Calculated properties

* RbCrSe2 in R-3m, no. 166: r²SCAN+rVV10 volume 24 Å³/atom
* Mg4In4Ga in Cm, no. 8: MACE-MPA-0 (machine-learned potential) volume 23 Å³/atom
* KAgC2 in P4/mmm, no. 123: MACE-MPA-0 (machine-learned potential) volume 25 Å³/atom
* TiNbAl6 in C2/m, no. 12: PET-OMat-S (machine-learned potential) volume 16 Å³/atom
* Sr2TiRuO6 in Fm-3m, no. 225: SevenNet-0 (machine-learned potential) volume 12 Å³/atom
* LaLuRh5B4 in Fmm2, no. 42: PBEsol volume 13 Å³/atom
* La2Pd5Pt3Al6 in Pm, no. 6: PBEsol volume 17 Å³/atom
* uranous-uranic oxide (U3O8) in P-31m, no. 162: r2SCAN volume 14 Å³/atom [measured: volume = 15.12 Å³/atom (diffraction)]
* Li6Be3SiGe2 in Imm2: SevenNet-l3i5 (machine-learned potential) volume 12 Å³/atom
* NiCu2Sn4 in C2/m, no. 12: PET-OMat-S (machine-learned potential) volume 19 Å³/atom
* KAgInCl6 in C2, no. 5: r2SCAN volume 29 Å³/atom
* Hg3S2Se in Cc: PBEsol volume 26 Å³/atom
* montroydite (HgO) in Pnma: r²SCAN+D3(BJ) volume 16 Å³/atom [measured: volume = 16.07 Å³/atom (diffraction)]
* Pb4STe3 in P-1: PBEsol volume 31 Å³/atom
* InBiTe2 in R3m: SevenNet-0 (machine-learned potential) volume 36 Å³/atom
* BPSe4 in I-4, no. 82: PBEsol volume 22 Å³/atom
* In2Ga2N3As in R3m: PBEsol volume 16 Å³/atom
* LaPdGeN in P4/nmm, no. 129: r2SCAN volume 18 Å³/atom
* gold dichloride (AuCl2) in Cmce, no. 64: optB88-vdW volume 26 Å³/atom [measured: AuCl2 (P-1): volume = 25.38 Å³/atom (diffraction)]
* Rh4Bi3PS4 in R3: r2SCAN volume 19 Å³/atom
* MAX-phase V2GaC: r2SCAN volume 12 Å³/atom
* Ba6Mg6AsP5H6 in P31m, no. 157: PET-MAD-S 1.6 (machine-learned potential) volume 22 Å³/atom
* HfZr2SSe3Te2 in Cm, no. 8: r²SCAN+D3(BJ) volume 27 Å³/atom
* NbNi2Al3 in P4/mmm, no. 123: r2SCAN volume 13 Å³/atom
* BaAg2SnS2Se2 in C2, no. 5: r2SCAN volume 27 Å³/atom
* Zr3TiNi8 in Immm, no. 71: PET-OMat-S (machine-learned potential) volume 14 Å³/atom
* GeN3Br in P2_1/m, no. 11: PBEsol volume 18 Å³/atom
* Zn3PbSe4 in Pm-3m, no. 221: PBEsol volume 21 Å³/atom
* CaO2 in Immm: HSE06 volume 13 Å³/atom
* Ga2Al2PSb3 in Cm, no. 8: PBEsol volume 27 Å³/atom
* YTe2 in P4/nmm, no. 129: PET-OMAD-S (machine-learned potential) volume 28 Å³/atom
* SrCaB4C4 in I422: PET-OMat-S (machine-learned potential) volume 11 Å³/atom